According to DFT-PBEsol, SiSn (I-4m2, #119) has a density of states within about 0.2 eV of the Fermi level of 0.401 states/eV per atom and a mean Fermi velocity of 12.57 10⁵ m/s.
According to DFT-PBEsol, Ge5STe4 (Cm, #8) (-1.2% biaxial strain in the (001) plane) has a volume of 24.3 Å³/atom.
According to DFT-PBE, CrMoC2 (chromium molybdenum carbide) (R-3m, #166) (at 9 GPa) has a computed band gap of 0.00 eV.
When La3Tl (Pm-3m) is measured, a = 5.06 Å (diffraction). At the DFT-r2SCAN level, La3Tl (Pm-3m) shows a lattice constant a of 5.069 Å, a density of 7.920 g/cm³, a mean distance to the nearest neighbour of 3.584 Å, a shortest distance from Tl to its first shell of neighbours of 3.584 Å and a longest distance from Tl to its first shell of neighbours of 3.584 Å.
At the DFT-r2SCAN level, Sc2In intermetallic (P63/mmc, #194) (on the lattice of Y2In) shows a computed band gap of 0.00 eV.
In the lab, PdFe3 (Pm-3m) shows a volume of 13.91 Å³/atom (diffraction). According to DFT-PBEsol, PdFe3 intermetallic (R-3m, #166) has a volume of 12.4 Å³/atom.
At the DFT-PBE level, Zr4Co4Sb3P (P-43m) (remark: doubtful) shows an electron effective mass of 1.85 m_e.
At the PET-OMat-S (machine-learned potential) level, TaZn2 intermetallic (Cmmm, #65) (remark: without LO-TO splitting) shows a highest zone-center phonon of 216 cm-1.
At the DFT-PBE level, InGaAl2N4 (P-42m) (at 7.5 GPa) shows a change in volume of -4.001 %.
According to SCAN, TaWS4 (P-6m2) (remark: doubtful: it includes the strain energy of another functional's geometry) has a formation energy of -0.97 eV/atom.
According to DFT-PBE, CoAgCu3 intermetallic (Imm2, #44) has a density of states within about 0.2 eV of the Fermi level of 0.899 states/eV per atom, a spin polarisation near the Fermi level of -64.59 % and a largest spin moment on one atom of 1.619 μB.
At the HSEsol level, SrSnS3 (strontium tin sulfide) (Pnma, #62) (remark: doubtful: the step to a band edge, which was taken from another method's bands, may not hold here) shows a computed smallest direct gap of 1.760 eV.
According to DFT-PBEsol, a nanosheet of Ge5SiP6 (+4.8% biaxial strain in its plane) has a computed band gap of 1.11 eV.
According to DFT-r2SCAN, fluorite CaF2 (+2.25% shear strain between [001] and [110]) has an energy relative to the unstrained cell of 0.749 meV/atom and a shear stress of 0.799 GPa.
At the DFT-r2SCAN level, Mo2NiCo intermetallic (P3m1, #156) shows a formation energy of 0.30 eV/atom.
According to PBE+D3(BJ), KNaLi2Se2 (potassium sodium lithium selenide) (P4mm, #99) has a bulk modulus of 30 GPa.